formula  space group  case  functional  remark  result  experiment
ReBiO4  Cmcm  -  DFT (PBEsol)  doubtful: it includes the strain energy of another functional's geometry  heat of formation -1.54 eV per atom  -
InAl2As3  P3m1  -  B3PW91  -  theoretical smallest direct gap 2.020 eV  -
TiNF  F-43m  -  DFT (LDA)  -  theoretical VBM–CBM gap 1.49 eV  -
rocksalt CsBr  Fm-3m, No. 225  (001)-plane biaxial strain: -3%  MACE-MPA-0 (machine-learned potential)  without LO-TO splitting  highest Γ-point phonon frequency 91 cm-1  unstrained CsBr (Pm-3m): highest zone-centre phonon 76.39 cm⁻¹ (measured phonon dispersion)
InMn6Sb  P-6m2, No. 187  ferromagnetic order  WC  -  electronic density of states near the Fermi level (within about 0.2 eV) 0.886 states/eV per atom; spin polarisation of the electronic states near the Fermi level -8.71 %; maximum spin magnetic moment on a single atom 1.942 μ_B  -
Al2LiNaO4  Pc, No. 7  -  MACE-MPA-0 (machine-learned potential)  -  incompressibility 71 GPa  -
Mn2LaSr3O8  Amm2, No. 38  -  PBE+U  -  magnetic moment 0.50 Bohr magnetons per atom  -
calcite CaCO3  R-3c  -  DFT (r2SCAN)  -  volume 12.3 Å^3/atom  volume 12.25 Å³/atom (diffraction)
RbBrF6  R-3  -  DFT (PBE)  doubtful: it includes the strain energy of another functional's geometry  heat of formation -1.58 eV per atom  -
Ca2AgGe  Amm2  -  DFT (PBE)  -  electronic density of states near the Fermi level (within about 0.2 eV) 0.598 states/eV per atom; mean Fermi speed 3.818 10⁵ m/s  -
Ir  -  -  optB88-vdW  -  volume 14.6 Å^3/atom  volume 14.15 Å³/atom (diffraction)
TiHf2NbO8  Cmm2  -  SevenNet-l3i5 (machine-learned potential)  -  wavenumber of the lowest-lying optical phonon at the Brillouin zone centre (negative if imaginary) 80.07 cm-1  -